Cd3HgS3Te (R3m); vdW-DF; single-crystal elastic constant C13: 37.54 GPa; single-crystal elastic constant C33: 74.10 GPa; single-crystal elastic constant C44: 10.07 GPa; isotropic Poisson ratio (VRH): 0.395; longitudinal wave velocity of the polycrystalline aggregate: 3.446 km/s; aggregate shear-wave velocity VS: 1.436 km/s
YNi4Al (Cmmm); HSE06 hybrid DFT; electronic DOS in a window of about ±0.2 eV centered on the Fermi energy: 0.332 states/eV per atom
ScGaAlN3 (P3m1), uniaxial strain ∥ [1-100]: +0.5%; M06-SX; calculated band gap Eg: 2.9 eV
Rb2SnCl2Br4 (C2/m); PET-MAD-S 1.6+D3(BJ) (machine-learned potential); bulk modulus B0: 16 GPa
Au3NbSeTe3 (R3m); PET-OMAD-S (machine-learned potential); frequency of the lowest Γ-point optical mode (negative values denote imaginary frequencies): 33.13 cm-1
BeAg2IBr3 (Cm); GFN1-xTB (tight binding); volume: 32 Å^3/atom
BaGa (Cmcm); HSE06 hybrid DFT; volume: 36 Å^3/atom
HfSn2S6 (P-31m), same cell size and shape as HfTi2S6; DFT-LDA; calculated band gap Eg: 0.6 eV
AgAlSe2 (I-42d), same cell size and shape as AgAlS2; HSE06 hybrid DFT; calculated band gap Eg: 2.8 eV; vs experiment: unstrained AgAlSe2 (chalcopyrite, I-42d): band gap 2.55 eV
Nb2TiSiC4 (P3m1); LAK; calculated band gap Eg: 0.0 eV
ordered GeAs0.25P0.75 (I4mm); DFT (PBEsol); electronic DOS in a window of about ±0.2 eV centered on the Fermi energy: 0.223 states/eV per atom
In2TaAsO8 (Cmmm), same cell size and shape as Ga2TaAsO8; N12; ⟨ε∞⟩: 4.471; long-wavelength index of refraction (isotropic average): 2.114
Sc3YAl2N6 (P-3m1); PET-OMAD-S (machine-learned potential); volume: 11 Å^3/atom
Ti4GaC2S (P-6m2); MACE-MPA-0 (machine-learned potential); modulus of rigidity (Hill average): 110.2 GPa; Young's modulus (Voigt–Reuss–Hill average): 268.4 GPa; single-crystal elastic constant C11: 309.8 GPa; single-crystal elastic constant C12: 85.90 GPa; single-crystal elastic constant C13: 89.47 GPa; single-crystal elastic constant C33: 278.7 GPa
LiNbO3-type MgTiO3 (R3c); DFT (PBEsol); bulk modulus B0: 173 GPa; vs experiment: MgTiO3 (R-3): bulk modulus 161 GPa (single crystal, high-pressure single-crystal X-ray diffraction)
ordered Sr0.5Ca1.5Ag3In (R3m); optB88-vdW; electronic DOS in a window of about ±0.4 eV centered on the Fermi energy: 0.497 states/eV per atom
AlB3P2As2 (Cmm2); LAK; volume: 15 Å^3/atom
ordered Al0.25Sc0.25In0.5N (R-3m); PET-OMat-S+D3(BJ) (machine-learned potential); bulk modulus B0: 193 GPa
Ba4CaBi2O2 (P4/mmm); r2SCAN+D3(BJ) (remark: doubtful: it includes the strain energy of another functional's geometry); excess enthalpy over a mechanical mixture of P4/mmm Ba5Bi2O2 and P4/mmm Ca5Bi2O2: -13.33 meV per atom
KCuH2 (C2/m); DFT (PBEsol); smallest first-neighbour distance of hydrogen: 1.696 Å; maximum distance from H to its first-shell neighbors: 1.698 Å
CaIrCuSi2 (I-4m2); SCAN; formation energy: -0.7 eV/atom
ordered In0.125Ga0.875Sb (F-43m); r2SCAN meta-GGA; crystal density: 5.528 g/cm³; average nearest-neighbor distance: 2.667 Å; unit-cell parameter a: 12.37 Å; mean bond length at the In site for 4-fold coordination: 2.770 Å; mean bond length at the Ga site for 4-fold coordination: 2.667 Å
TiNbAu (P-3m1); r2SCAN meta-GGA; formation energy: -0.3 eV/atom
ordered Cs0.5K1.5Pb2O3 (R3); DFT (PBEsol); volume: 23 Å^3/atom
Ta2NbSi (Ama2), (010) biaxial strain, ε = -1%; r2SCAN meta-GGA; maximum distance from Nb to its first-shell neighbors: 3.131 Å; εzz (z normal to the (010) plane): 0.963 %
Mo2RuNi (I4/mmm); MACE-MPA-0 (machine-learned potential); formation energy: 0.0 eV/atom
Al3AsSb2 (P3m1); PET-OMAD-S (machine-learned potential) (remark: without LO-TO splitting); top zone-centre optical mode: 345 cm-1
ordered Zn0.75Hg0.25S0.25Se0.5Te0.25 (Pmm2); DFT (PBEsol); formation energy: -0.5 eV/atom
ordered Mg0.25Cd0.25Zn0.5Te0.25S0.75 (Cm); PET-OMAD-S (machine-learned potential); bulk modulus B0: 58 GPa
Pd2NiSn (Fm-3m), same cell size and shape as Pd2AgSn; AM05; electronic DOS in a window of about ±0.2 eV centered on the Fermi energy: 0.732 states/eV per atom; average vF: 4.843 10⁵ m/s; highest spin magnetic moment among all atomic sites: 0.000 μ_B
ordered Mg0.25Hg0.75S (P3m1), +6.75% [1-100]/[0001] shear strain; vdW-DF-cx (remark: without LO-TO splitting); top zone-centre optical mode: 346 cm-1
ScZrN (P-6m2); HISS+SOC; calculated band gap Eg: 0.0 eV